DFT results

When YPt₂Li (I4/mmm, tetragonal) is calculated with DFT (r2SCAN), the mean atomic volume is 18 Å^3/atom.
We ran AM05 on PdCu (P6̄m2, hexagonal) and found that its mean atomic volume is 13 Å^3/atom. As measured, PdCu (Pm-3m) has a volume of 13.34 Å³/atom (diffraction).
We ran DFT-PBEsol on LaGaSi (I4₁md, tetragonal) and found that its mean atomic volume is 22 Å^3/atom.
We ran optB88-vdW on BaPbTe₂ (R3̄m, rhombohedral) and found that its mean atomic volume is 40 Å^3/atom.
We ran DFT (r2SCAN) on triclinic CuWO4 (P-1) (remark: not the ground state) and found that its mean atomic volume is 11 Å^3/atom. When it is measured, the volume is 11.02 Å³/atom (diffraction).
When Heusler MgSnNi₂ is calculated with DFT (r2SCAN), the mean atomic volume is 14 Å^3/atom. Experimentally, it has a volume of 14.17 Å³/atom (diffraction).
When Au2AgIn (P4/mmm) is calculated with DFT-PBEsol, the mean atomic volume is 18 Å^3/atom.
When CaLaCu₂As₂ (P3̄m1, trigonal) is calculated with r²SCAN+SOC, the mean atomic volume is 21 Å^3/atom.
We ran r²SCAN+D3(BJ) on KH4WNS4 (I-4) and found that its mean atomic volume is 19 Å^3/atom.
When 2H-barium nickel trioxide (-2% uniaxial strain along [0001]) is calculated with DFT-PBEsol, the mean atomic volume is 13 Å^3/atom. Experiment gives unstrained BaNiO3 (P63/mmc) a volume of 13.20 Å³/atom (diffraction).
When LaCuZnAl2 (I-4m2) is calculated with DFT (r2SCAN), the mean atomic volume is 20 Å^3/atom.
We ran DFT-PBEsol on ordered CdSe₀.₇₅S₀.₂₅ (P4̄3m, cubic) and found that its mean atomic volume is 27 Å^3/atom.